Ca1 O12 P3 Sc1 Ti1 in R3c | r2SCAN+U | energy of formation: -3.07 eV/atom
La2 O5 Zr1 in C2/c | r2SCAN meta-GGA | energy of formation: -3.72 eV/atom
Ca3Cu2Sn2P4 in P-3m1 | r2SCAN+rVV10 | energy of formation: -0.81 eV/atom
Ca2 N2 Zn1 in I4/mmm | r2SCAN+rVV10 | energy of formation: -0.91 eV/atom; vs observed: formation enthalpy -379 kJ/mol (298 K, calorimetry)
Sc1 Tl3 in Pm-3m | r2SCAN meta-GGA | energy of formation: -0.12 eV/atom
HgCdTeSe in I212121 | r2SCAN+rVV10 | energy of formation: -0.40 eV/atom
YNiPb in Pnma | r2SCAN meta-GGA | energy of formation: -0.50 eV/atom
Au2 Cd1 In2 in P6$_3$/mmc | r2SCAN meta-GGA | energy of formation: -0.25 eV/atom
Co3 Si1 Y2 in R-3m, nonmagnetic calculation | r2SCAN meta-GGA | energy of formation: -0.25 eV/atom
NiVO4 in C2/m | r2SCAN meta-GGA | energy of formation: -1.86 eV/atom
NaCl-type HfO | r2SCAN meta-GGA | energy of formation: -2.11 eV/atom
Mn2 Ta1 in Cm, nonmagnetic calculation | r2SCAN meta-GGA | energy of formation: 0.12 eV/atom; vs observed: Mn2 Ta1 (P63/mmc): formation enthalpy -43 kJ/mol (give or take 0.026, by direct synthesis calorimetry)
orthorhombic Sr$_2$Si | r2SCAN meta-GGA | energy of formation: -0.46 eV/atom; vs observed: formation enthalpy -119.1 kJ/mol, or -0.4115 eV/atom (powder, 298 K, Knudsen effusion mass spectrometry and weight loss)
Pb2ZrTiO6 in P4mm | r2SCAN+rVV10 | energy of formation: -2.68 eV/atom
zircon-type PrVO$_4$ | r2SCAN+rVV10 | energy of formation: -3.27 eV/atom
L12 CoPd$_3$ | r2SCAN meta-GGA | energy of formation: 0.01 eV/atom